We ran WC on an orthorhombic Pt3Ni4(010) slab in Immm (8.9 Å thick film) (remark: doubtful: it includes the strain energy of another functional's geometry) and found that its surface energy is 2.73 J/m2.
When rhombohedral NiCuAl2 in R3m is calculated with MACE-MPA-0 (machine-learned potential), the C44 is 45.13 GPa, the Voigt-Reuss-Hill Poisson ratio ν_VRH is 0.343, the polycrystalline longitudinal sound velocity is 5.615 km/s, the transverse elastic wave velocity in the polycrystal is 2.745 km/s and the θD^el is 385.2 K.
When monoclinic InGa3Se3S in Pm is calculated with evGW0@r2SCAN, the calculated band gap is 2.02 eV.
We ran DFT-r2SCAN on Al incorporated on the Pt sublattice in monoclinic Ti3Rh2Pt2 in C2/m (1 of 8 replaced) and found that its unit-cell edge length a is 8.426 angstrom, its unit-cell edge length b is 3.935 angstrom, its c lattice constant is 6.558 angstrom, its average distance from the dopant site to its 12 nearest neighbors is 2.786 angstrom and its volume change per atom is 0.187 %.
We ran DFT-PBEsol on K4CdBi2 in R-3m and found that its GH is 5.26 GPa, its VRH-averaged elastic modulus E is 13.73 GPa, its C11 is 21.75 GPa, its C12 is 6.57 GPa and its C13 is 5.40 GPa.
When a monoclinic Sr4RhAg2(110) slab in C2/m (4.4 Å thick film) is calculated with DFT-r2SCAN, the vacuum work function is 2.35 eV.
We ran PET-OMAD-S (machine-learned potential) on monoclinic TiPd2Au4 in C2/m and found that its B0 is 176 GPa.
When orthorhombic Ir5Pt in Cmmm is calculated with DFT-PBEsol, the calculated band gap is 0.00 eV.
When undoped BiTaO4 (P-1) is measured, the band gap is 3.06 eV (powder, UV-vis diffuse reflectance). When Rh incorporated on the Ta sublattice (site 1 of 2) in triclinic BiTaO4 (1 of 4 replaced) is calculated with DD-PBE0 (remark: doubtful: the moment doesn't fit the electron count, so bands are partly filled on this k-mesh), the calculated largest Eg near the Fermi energy is 1.430 eV, the calculated HOMO-LUMO energy gap ΔEHL is 0.000 eV, the total spin moment ms of the cell is 1.5 μB and the maximum spin magnetic moment on a single atom is 0.604 μB.
When a tetragonal Y2SiSe(101) slab in I41/amd (10.3 Å thick film) is calculated with DFT-HSE06 (remark: doubtful: it includes the strain energy of another functional's geometry), the surface energy is 0.92 J/m2.
We ran HISS on an orthorhombic In4AlPSb4(100) slab in Imm2 (6.7 Å thick film) and found that its calculated band gap is 0.96 eV.
We ran HSEsol on a tetragonal Mg4NbPd5(101) slab in P4/mmm (8.7 Å thick film) (remark: doubtful: it includes the strain energy of another functional's geometry) and found that its surface energy is 1.71 J/m2.